DFT results

monoclinic ordered WSe0.5Te1.5 (space group Pm), neutral interstitial H, 24-atom cell / r2SCAN / mean density of states in a window of roughly ±0.4 eV centred on E_F 0.258 states/eV per atom
Ce3ZrO8 (space group Pm-3m) / SevenNet-l3i5 (machine-learned potential) / Hill-averaged shear modulus G_H 75.56 GPa / polycrystalline Young's modulus (Hill) 199.9 GPa / highest zone-center phonon frequency of the computed cell 581.9 cm-1 / isotropic Poisson ratio (VRH) 0.323 / polycrystalline longitudinal sound velocity 6.515 km/s / polycrystalline shear wave velocity 3.334 km/s
trigonal TiSnS3Se (space group P3m1), substitutional Sb impurity at the Sn site, 1 in 4 / MACE-MPA-0+D3(BJ) (machine-learned potential) / substitution energy E_sub 0.82 eV
β-vanadium pentoxide (space group P21/m), atomically thin sheet, 1 layer / optB88-vdW / calculated smallest valence-to-conduction band gap at the same k-point 1.825 eV; vs experiment: bulk V2O5 (Pmmn): smallest direct gap 2.3 eV (powder, diffuse reflectance)